Simulation summary

ordered In₀.₅Ga₀.₅Sb (space group P3m1, no. 156) was studied in DFT-PBEsol, where its bulk modulus equals 46 GPa.

Within RPBE, Ba₂SnTiO₆ (space group Fm-3m, no. 225) is found to have a formation energy of -2.42 eV/atom.

zinc-blende GaN (space group F-43m) was studied in PET-OMat-S (machine-learned potential), where its volume equals 11.8 Å³/atom. Measurements on GaN (P63mc) find a volume of 11.52 Å³/atom (diffraction).

A neutral Hf monovacancy (V_Hf) in HfMoN₂ (space group P-6m2, no. 187) (32-atom supercell, elemental reference states) was studied in PET-MAD-S 1.6 (machine-learned potential), where its formation energy equals 2.22 eV.

Within DFT-PBE, a neutral interstitial H atom (Hᵢ) in CeMg2Si2-type BaPd₂As₂ (30-atom supercell, elemental reference states) is found to have a formation energy of 0.07 eV.

TiGeSi (001) (space group C2/c, no. 15) (6.5 Å thick film) was studied in PW91, where its work function equals 3.78 eV.

Within DFT (LDA), a neutral Si monovacancy (V_Si) (site 7 of 9) in ordered Sn₀.₁Si₀.₉ (space group Cm, no. 8) (supercell of 30 atoms, under silicon-rich conditions) (remark: doubtful: it includes the strain energy of another functional's geometry) is found to have a formation energy of 3.61 eV.

Within DFT-PBEsol, PtNiSi (100) (space group I-4m2, no. 119) (5.8 Å thick film) is found to have a mean distance to the nearest neighbour of 2.329 Å, a distance between the film's outermost nuclei of 3.911 Å and a shortest distance between two atoms of 2.299 Å.

Tl₂ScAlF₈ (space group I4/mmm, no. 139) was studied in DFT-PBE (remark: doubtful: it includes the strain energy of another functional's geometry), where its formation energy equals -3.07 eV/atom.

TiO2 (space group Pnma) was studied in PET-MAD-S 1.6 (machine-learned potential), where its volume equals 15.9 Å³/atom. Experimentally, TiO2 (P42/mnm) has a volume of 10.41 Å³/atom (diffraction).

Within HSE06@PBE, Pb₃CdTe₄ (100) (space group C2/m, no. 12) (21.9 Å thick film) is found to have an ionization energy of 4.35 eV.

ordered K₀.₅Na₀.₅I (space group R-3m, no. 166) was studied in DFT-PBEsol, where its lattice constant a equals 4.714 Å, its lattice constant c equals 23.40 Å, its density equals 3.495 g/cm³, its mean distance to the nearest neighbour equals 3.296 Å and its shortest distance between two atoms equals 3.241 Å.